Zn2GeSiN4 (Pc)
functional: r2SCAN0
calculated band gap Eg: 4.85 eV

AlWMo (I4mm)
functional: PBEsol
calculated band gap Eg: 0.00 eV

ε-FeSi (P213)
functional: HSEsol
calculated band gap Eg: 1.45 eV
experimental value: band gap = 0.06 eV (ε, B20)

YAl4N5 (Immm)
functional: TPSS
calculated band gap Eg: 1.62 eV

CdMg3Zn2O6 (P1)
functional: PBE+D3
calculated band gap Eg: 1.65 eV

CaBe2As2(11-20) (P-3m1), 3.9 Å thick film
functional: HSE06@PBE
calculated band gap Eg: 2.78 eV

AlTaO4(100) (C2/m), 17.4 Å thick film
functional: PBEsol
calculated band gap Eg: 3.70 eV

SnSeS, 2D sheet
functional: PBE
calculated band gap Eg: 0.90 eV

SiO2, (110) slab, thickness ≈ 12 Å, Se substituted for the outermost O
functional: PBE0@PBE
calculated band gap Eg: 4.52 eV

TaNbS2Te2, 2D sheet
functional: HSE06
calculated band gap Eg: 0.00 eV

Mg2SnGeO6 (Cm)
functional: HSE06@PBE
calculated band gap Eg: 2.02 eV

ε-Lu2S3(0001), 6.0 Å thick film
functional: PBEsol
calculated band gap Eg: 1.65 eV
experimental value: bulk Lu2S3 (R-3c): band gap = 3.44 eV (295 K, optical absorption edge)

Sb2Te3 (R-3m)
functional: vdW-DF-cx
calculated band gap Eg: 0.00 eV
experimental value: band gap = 0.3 eV (rhombohedral)

GaAlNP(11-20) (P3m1), 5.3 Å thick film
functional: HSE06
calculated band gap Eg: 2.00 eV

Ni2TlS2(101) (I4/mmm), 7.1 Å thick film
functional: PBEsol
calculated band gap Eg: 0.00 eV
experimental value: bulk Ni2TlS2 (I4/mmm): band gap = 0 eV (a metal, no gap)

Sb2SeTe2 (R3m), 2D sheet, 1L
functional: HSE03
calculated band gap Eg: 1.05 eV
experimental value: bulk Sb2SeTe2 (alloy, R-3m): band gap = 0.42 eV (98 K, FTIR)

CdI2-type PtSe2, 2D sheet, 1L
functional: PBEsol
calculated band gap Eg: 1.31 eV
experimental value: PtSe2 (layered 1T, P-3m1): band gap = 0.6 eV (few layers, 2 layers, scanning tunneling spectroscopy)

C (Fd-3m)
functional: non-SCC DFTB+LJ (tight binding)
calculated band gap Eg: 7.58 eV
experimental value: band gap = 5.33 eV (diamond, indirect)

CdI2-type MgI2 (P-3m1), 2D sheet, 3-layer
functional: HSE06+D3(BJ)
calculated band gap Eg: 4.54 eV

alpha-CsSnI3
functional: PBE+D3
calculated band gap Eg: 0.47 eV

Nb2MoW3 (P3m1)
functional: LDA
calculated band gap Eg: 0.00 eV

β-TaNO(001) (P21/c), 7.6 Å thick film
functional: HSE06@PBE
calculated band gap Eg: 3.15 eV
experimental value: bulk TaNO (P21/c): band gap = 2.4 eV (powder, diffuse reflectance)

Fe3Co(010) (Immm), 5.9 Å thick film
functional: r²SCAN
calculated band gap Eg: 0.00 eV

Si3SnC2 (P321)
functional: GLLB-SC
calculated band gap Eg: 1.44 eV

MgZnTe2 (P3m1)
functional: HSE06@PBE
calculated band gap Eg: 2.18 eV

H4CdZnO4 (P2/m), 2D sheet, 1L
functional: r2SCAN+D3(BJ)
calculated band gap Eg: 2.85 eV

PbSn3O4 (Pmm2)
functional: HSE06
calculated band gap Eg: 0.75 eV

SnGeBi4Te8 (C2/m), 2D sheet, 1L
functional: rVV10
calculated band gap Eg: 0.68 eV

HfTiSi2(110) (P21/m), 12.0 Å thick film
functional: PBE
calculated band gap Eg: 0.00 eV

Si2N2O, (110) slab, thickness ≈ 14 Å, Sb substituted for the outermost N
functional: revPBE+D3
calculated band gap Eg: 0.73 eV

BaAgAs(11-20) (P63/mmc), 6.8 Å thick film
functional: HSE06+D3(BJ)
calculated band gap Eg: 0.51 eV

Hf2CoNi3Si4 (Cm)
functional: PBEsol
calculated band gap Eg: 0.00 eV